LiSiN in P63mc
functional: HSE06 hybrid DFT
calculated band gap E_g: 1.0 eV

Os9Ir in R3m
functional: r2SCAN meta-GGA
atomisation energy per atom: 8.00 eV per atom
electronic DOS g(E_F): 0.57 per eV per atom

V2NiC2 in I4/mmm
functional: r2SCAN meta-GGA
bulk elastic modulus: 258 GPa

Mn2FeWO6 in P1
functional: spin-polarised G0W0@HSE06
E(lowest unoccupied d) − E_CBM (G₀W₀/HSE06): 0.00 eV

K2V4O11 in C2/m, spin polarization neglected
functional: r2SCAN+U
ΔH_f: -2.3 eV per atom

Rb2Pt3S4 in Fmmm
functional: DFT (PBE)
calculated density: 6.14 g cm⁻³
decomposition energy ΔE_d (compound minus competing phases): -12 meV atom⁻¹
atomisation energy per atom: 4.11 eV per atom

Zn2NF in I4_1/amd
functional: r2SCAN meta-GGA
average volume per atom: 11 Å³/atom

LuFe2HfO6 in P21
functional: r2SCAN+U
ΔH_f: -2.8 eV per atom

ScZrAl4 in P6_3mc
functional: r2SCAN meta-GGA
calculated density: 3.81 g cm⁻³
decomposition energy ΔE_d (compound minus competing phases): 11 meV atom⁻¹
atomisation energy per atom: 4.57 eV per atom
electronic DOS g(E_F): 0.42 per eV per atom

Sb2AsS2 in C2/m
functional: r2SCAN+D4
average volume per atom: 25 Å³/atom
observed: volume 24.04 Å³/atom (diffraction)

MnPtSi in Pnma
functional: DFT (PBE)
calculated density: 10.81 g cm⁻³
decomposition energy ΔE_d (compound minus competing phases): 12 meV atom⁻¹
atomisation energy per atom: 5.20 eV per atom
electronic DOS g(E_F): 0.26 per eV per atom

orthorhombic Y2TiO5
functional: HSE06 hybrid DFT
average volume per atom: 13 Å³/atom